Computed values

Within r2SCAN+rVV10, tetragonal BiTh3O5 (space group P4/nmm, tetragonal) is found to have a heat of formation of -3.6 eV atom⁻¹. Within DFT (r2SCAN), orthorhombic barium copper tin selenide (BaCu2SnSe4) (space group Ama2, orthorhombic) is found to have an average volume per atom of 27 Å³/atom. In experiments on it, the volume is 26.37 Å³/atom (298 K, diffraction). Within our DFT code (PBEsol), HfO2: polar orthorhombic HfO2 with 5 H added, in charge state +1, structure af1cd7 is found to have an E_rel (start = 0) of 0.54 eV. Within DFT (r2SCAN), orthorhombic lithium aluminum disulfide (LiAlS2) (space group Pna21, orthorhombic) is found to have a ρ of 2.05 g/cm^3, an energy relative to competing phases of -93 meV/atom and an E_coh of 4.24 eV atom⁻¹. Within VASP (PBE), 10 µm of 3C-C, doped to 1e16 cm⁻³ is found to have a VBD of 1310 V and a drift velocity of electrons at the breakdown electric field of 1.65 10⁷ cm/s. Within our DFT code (r2SCAN), mercury-doped GaP containing 20 mol% GaAs, with a dopant concentration of 10^19.2 cm⁻³, after growth in 10^−1.5 bar of hydrogen at 725 °C and anion share 0.47 followed by annealing at 375 °C is found to have a log₁₀ of the hole density in cm⁻³ of 18.80, a log10 of the compensating charge density in e/cm³ of 13.97 and a dopant supersaturation of 0.812 eV. BP doped to 10^17.4 cm⁻³ with silicon and grown at 1100 °C with the anion chemical potential a fraction 0 of the way from the anion-poor to the anion-rich limit was studied in VASP (PBEsol), where its log₁₀ of the hole density in cm⁻³ equals 17.30, its thermal ionisation energy of the acceptor equals 0.0745 eV, its log₁₀ of the solubility C_sol in cm⁻³ equals 19.67 and its dopant supersaturation equals -0.787 eV. Within DFT (r2SCAN), Sc2NiGa8 (space group P4/mmm) is found to have an average volume per atom of 16 Å³/atom.